Simulation summary

Within r2SCAN+D4, BiSBr in Pnma is found to have a ΔEf of -0.61 eV/atom. Experiment gives BiSBr (Pnma) a formation enthalpy of -168 kJ/mol (give or take 0.02, at 298 K, from decomposition pressures).